Calculated properties

compound; symmetry; system; method; remark; result; observed
rhombohedral LiHg₃O₂; #166; -; PBE; -; density of states within about 0.2 eV of the Fermi level 0.239 states/eV per atom; -
monoclinic LaTi₃Si₄; #6; -; LDA; -; density of states within about 0.2 eV of the Fermi level 0.553 states/eV per atom; -
Hf2ZrNb2N5; Immm; +0.75% biaxial strain in the (001) plane; PBEsol; doubtful: the k-mesh, or the interpolation on it, may be too coarse; density of states within about 0.2 eV of the Fermi level 0.453 states/eV per atom; -
tetragonal ordered Hf₀.₅Zr₀.₅N; #129; -; PBEsol; -; density of states within about 0.2 eV of the Fermi level 0.311 states/eV per atom; -
rock-salt VN; Fm-3m; -; PBE; -; "density of states within about 0.2 eV of the Fermi level 0.868 states/eV per atom; mean Fermi velocity 4.288 10⁵ m/s; shear modulus (Hill average) 159.8 GPa; Young's modulus (Hill average) 410.0 GPa; elastic constant C11 618.8 GPa; elastic constant C12 162.8 GPa"; "shear modulus = 159 GPa (isotropic average), Young's modulus = 357 GPa (NaCl type); VN (Fm-3m): C12 = 135 GPa (film, line-focus acoustic microscopy); VN (cubic, Fm-3m): C11 = 537 GPa (epitaxial single-crystal film on MgO(001), 2.6 um thick, SAW velocity directional variation)"
tetragonal ordered Zr₀.₅Ti₀.₅Se₂; #119; +3% uniaxial strain along [100], other dimensions held; PBEsol; doubtful; density of states within about 0.2 eV of the Fermi level 0.215 states/eV per atom; -
beta-LiAl; -; -; LDA; -; "density of states within about 0.2 eV of the Fermi level 0.181 states/eV per atom; mean Fermi velocity 5.534 10⁵ m/s"; -
orthorhombic PdPb₄; #68; -1% uniaxial strain along [010]; PBE; doubtful; density of states within about 0.2 eV of the Fermi level 0.470 states/eV per atom; -
tetragonal Sr₂HfNbO₆; #123; -; revTPSS; -; density of states within about 0.2 eV of the Fermi level 0.272 states/eV per atom; -
tetragonal Ga₂InAsSb₂; #119; -; RPBE; doubtful: the k-mesh, or the interpolation on it, may be too coarse; density of states within about 0.2 eV of the Fermi level 0.413 states/eV per atom; -
monoclinic ordered Si₀.₅Ge₀.₂Sn₀.₃; #8; +3% biaxial strain in the (001) plane, other dimensions held; PBEsol; doubtful: the k-mesh, or the interpolation on it, may be too coarse; density of states within about 0.2 eV of the Fermi level 0.076 states/eV per atom; -
AuPb4; Fd-3m; -; PBEsol; -; "density of states within about 0.2 eV of the Fermi level 0.529 states/eV per atom; energy relative to the Ccce structure 280.1 meV/atom"; -
beta-MgPd₃; -; -; r2SCAN; -; density of states within about 0.2 eV of the Fermi level 0.912 states/eV per atom; -
cubic Ta₄CN₃; #221; -; r2SCAN; -; density of states within about 0.2 eV of the Fermi level 0.409 states/eV per atom; -
IrCuAl6; P-6m2; at 5 GPa; r2SCAN; -; density of states within about 0.2 eV of the Fermi level 0.293 states/eV per atom; -
trigonal TaWN₂; #156; -0.8% biaxial strain in the (0001) plane; r2SCAN+rVV10; -; density of states within about 0.2 eV of the Fermi level 0.581 states/eV per atom; -
HfOTe; P3m1; -; PBEsol; -; "density of states within about 0.2 eV of the Fermi level 0.275 states/eV per atom; mean Fermi velocity 3.276 10⁵ m/s"; -
trigonal YVSe₄; #156; -; PBE+D3(BJ); doubtful; density of states within about 0.2 eV of the Fermi level 0.916 states/eV per atom; -
hexagonal NbReS₂Se₂; #187; -; PBEsol; -; "density of states within about 0.2 eV of the Fermi level 0.698 states/eV per atom; spin polarisation near the Fermi level 17.40 %; largest spin moment on one atom 0.319 μB"; -
orthorhombic Ag₃Sn₄; #38; on the lattice of Ag3In4; PBE; -; density of states within about 0.2 eV of the Fermi level 0.440 states/eV per atom; -
hexagonal MoAsI; #187; -; LDA; -; density of states within about 0.2 eV of the Fermi level 0.930 states/eV per atom; -
rhombohedral ZnWO₃; #167; +1.5% uniaxial strain along [11-20], other dimensions held; PBE; -; density of states within about 0.2 eV of the Fermi level 0.420 states/eV per atom; -
monoclinic TaPtSe₄; #10; -; LDA; -; density of states within about 0.2 eV of the Fermi level 0.552 states/eV per atom; -
tetragonal SrCo₂P₂; #139; -0.8% uniaxial strain along [001]; LDA; -; "density of states within about 0.2 eV of the Fermi level 0.897 states/eV per atom; spin polarisation near the Fermi level 10.72 %; largest spin moment on one atom 0.148 μB"; -